1. orthorhombic potassium lithium titanium selenide K2Li2TiSe4 [#21]: DFT-HSE06 energy of formation -1.41 eV/atom
2. triclinic strontium lead gallium oxide SrPb3Ga4O10 [#1]: SevenNet-0 (machine-learned potential) energy of formation -1.68 eV/atom
3. t-zirconium dioxide, (100) plane strained biaxially by +2%: DFT-r2SCAN volume 11.6 Å³/atom; vs expt.: unstrained ZrO2 (P42/nmc): volume = 11.16 Å³/atom (diffraction)
4. tetragonal silver titanium telluride Ag4TiTe4 [#121], (110) plane strained biaxially by -3%: r2SCAN+rVV10 volume 27.9 Å³/atom